Simulation summary

LaBi15O24 in P1, triclinic by r2SCANh => calculated Eg (with SOC) 3.35 eV, density ρ 8.44 g cm⁻³, energy above the lowest-energy combination of other phases 30 meV atom⁻¹
Zr3CuS in Cmcm, orthorhombic, (1 3 0) surface by r²SCAN => electron work function 3.83 eV
wurtzite AlN in P63mc by r²SCAN => formation energy -1.62 eV/atom [measured: formation enthalpy -318 kJ/mol (298.15 K)]
SrAl4 in I4/mmm, tetragonal, (1 0 0) surface by r²SCAN => electron work function 3.67 eV [measured: SrAl4 (body-centred tetragonal, I4/mmm): work function 3.05 eV (film, (001) face, UPS secondary electron cutoff)]
MgTiN2 in R-3m, rhombohedral by G0W0 with the Wannier-Mott model (from r2SCAN) (remark: with the binding by the Wannier-Mott model) => G0W0-BSE energy of the first direct exciton 2.52 eV
AgHg2AlS4 in I-42m, tetragonal, (1 0 1) surface by r²SCAN => surface formation energy 0.30 J/m2
RaSiO3 in P212121, orthorhombic by HSE => calculated energy band gap 5.76 eV
inverse spinel NiFe2O4 in Imma, orthorhombic, (0 1 3) surface by r2SCAN+U (remark: may be polar) => surface formation energy 1.68 J/m2
KCd2Zn2P3 in R-3m by the study of doping limits (r2SCAN, against HSE06's band edges) => n-type doping limit (E_CBM − EF) 0.35 eV, EF − EV at the p-type doping limit -0.36 eV
Hf2Rh3Cd in P-3m1, trigonal, (11-20) surface by r²SCAN => surface formation energy 1.69 J/m2
Ba4BiAsO in I4mm by r2SCAN+rVV10 => magnetization M 0.00 Bohr magnetons per atom
Ba5Ru2O9(O2) in C2/c, monoclinic by r²SCAN => magnetization M 0.00 Bohr magnetons per atom
Sn3WO6 in C2/c by G₀W₀@r2SCAN (with r2SCAN's spin-orbit coupling added) => calculated minimum direct band gap (G0W0+SOC) 3.19 eV, calculated ΔEg (direct minus fundamental, SOC-corrected G0W0) 0.00 eV
Pb8CrZr7O24 in Pm-3m by r2SCANh => maximum magnetic moment on an individual atom 1.73 μB, magnetic polarization J 0.04 T
Li5TaO5 in C2/m, Zr on Ta's site by r2SCAN, against HSE06's band edges => acceptor energy level EA measured from the top of the valence band 1.40 eV, energy separation between the deepest defect level and the nearest band edge 1.40 eV
MgSb4O8 in P1, triclinic by DD-r2SCANH with spin-orbit coupling => DD-r2SCANH minimum direct gap minus fundamental gap 0.17 eV